α-Mg2C3: theory against experiment

Formation energy
- calculated, LDA: 0.275 eV/atom
- calculated, MACE-MPA-0 (machine-learned potential): 0.133 eV/atom
- calculated, HSE06: 0.125 eV/atom
- calculated, rev-vdW-DF2: 0.257 eV/atom
- calculated, revTPSS: 0.034 eV/atom
- calculated, PET-MAD-S 1.6 (machine-learned potential): -0.008 eV/atom
- calculated, PBEsol+D3: 0.282 eV/atom
- calculated, PBEsol: 0.177 eV/atom
- calculated, r²SCAN: 0.059 eV/atom
- calculated, rMS-RPBEl: 0.117 eV/atom
- calculated, HSEsol: 0.171 eV/atom
- calculated, vdW-DF3-opt1: 0.091 eV/atom
- calculated, optB88-vdW: -0.031 eV/atom
- calculated, PET-OMat-S (machine-learned potential): 0.101 eV/atom
- expt.: 79.5 kJ/mol, or 0.165 eV/atom (formation enthalpy, 298 K)
- expt.: 80 kJ/mol, or 0.166 eV/atom (formation enthalpy, 298 K)
- expt.: 79.5 kJ/mol, or 0.1648 eV/atom (formation enthalpy, quoted from the NIST-JANAF tables)

Density
- calculated, r²SCAN: 2.24 g/cm³
- calculated, r2SCANh: 2.25 g/cm³
- calculated, HSEsol: 2.28 g/cm³
- calculated, r2SCAN+rVV10: 2.26 g/cm³
- calculated, HSE06: 2.243 g/cm³
- expt.: 2.204 g/cm³ (X-ray)